DFT results

Ga3Al2PSb4 (R3m, rhombohedral), (11-20) face, 6.4 Å thick film by r2SCAN -> mean distance to the closest neighbouring atom 2.562 Å, slab thickness d between the centres of the outermost atoms 4.915 Å, closest atom–atom distance 2.320 Å
Zr2BTe (P6_3/mmc, hexagonal), (11-20) face, 5.4 Å thick film by PBEsol -> vacuum work function 3.78 eV
SrNi4Cu8 (I4/mmm) by PET-OMat-S (machine-learned potential) -> bulk modulus B 116 GPa
tetragonal ZnV2O4 by GAM -> N(E) within ~0.4 eV of EF 0.705 states/eV per atom, largest atomic spin magnetic moment 1.766 Bohr magnetons [measured: ordered moment = 0.65 μB (for V, 1.8 K, neutron powder diffraction)]
ZrNiAl (P-62m), Au substituting for Ni (6-fold site), 16.7% Au by r2SCAN -> unit cell dimension a 6.639 Å, lattice parameter c 3.840 Å, avg. dopant–NN distance (6 neighbors) 2.604 Å, relative change in volume per atom 2.929 %
VNiGe (vanadium nickel germanide) (P2_1/m, monoclinic), (010) face, 12.1 Å thick film by r2SCAN -> γ_surf 2.12 J m-2
CoAuSn4 intermetallic (P4/mmm, tetragonal), (101) face, 14.8 Å thick film by r2SCAN+rVV10 -> γ_surf 0.70 J m-2
Sn2GeSi (P-3m1), neutral Ge vacancy, 32-atom cell by r2SCAN -> average displacement of first-nearest-neighbor atoms away from the defect site -0.528 Å, maximum host-atom displacement Δr_max 2.129 Å
VW2Si6 (vanadium tungsten silicide) (I4/mmm, tetragonal), (110) face, 4.5 Å thick film by PBEsol -> γ_surf 2.42 J m-2
4Hb-TaSe2 (P63/mmc) by r2SCAN+D3(BJ) -> unit cell dimension a 3.470 Å, lattice parameter c 25.17 Å [measured: a = 3.46, c = 25.188 Å (4Hb)]
Ga3Al5N7As (Cm, monoclinic), neutral V_N (site 1 of 7), cell size N_atoms = 32 by r2SCAN+D4 -> N(E) within ~0.4 eV of EF 0.094 states/eV per atom
Nb2VMo intermetallic (Fm-3m, cubic), (110) face, 4.5 Å thick film by HSE06 -> computed band-gap energy 0.00 eV
Y2ScN3 (yttrium scandium nitride) (Cmc2_1, orthorhombic), neutral H_i, 36-atom cell, μi = μi(pure element) by HSE06 (remark: doubtful: it includes the strain energy of another functional's geometry) -> E_f 1.14 eV
Ga6N3PAs2 (P31m) by PET-OMAD-S (machine-learned potential) -> elastic tensor component C44 38.30 GPa, highest phonon frequency at q = 0 for the cell used in the calculation 557.9 cm⁻¹, Poisson's ratio (Voigt–Reuss–Hill average) 0.310, empirically estimated Vickers hardness 6.453 GPa, isotropic aggregate VP 5.331 km s⁻¹, transverse acoustic velocity vT in polycrystalline form 2.797 km s⁻¹
TiAl3 intermetallic (C2/m, monoclinic), Zr_Ti, 1 of 9 replaced by r2SCAN+SOC -> substitution energy E_sub 0.26 eV
ZrTiGe2O8 (P2, monoclinic), neutral V_O (next to 2 Ge and 1 Zr), cell size N_atoms = 24 by HSE06 -> computed largest Eg near the Fermi energy 3.148 eV, computed highest occupied to lowest unoccupied eigenvalue gap 3.148 eV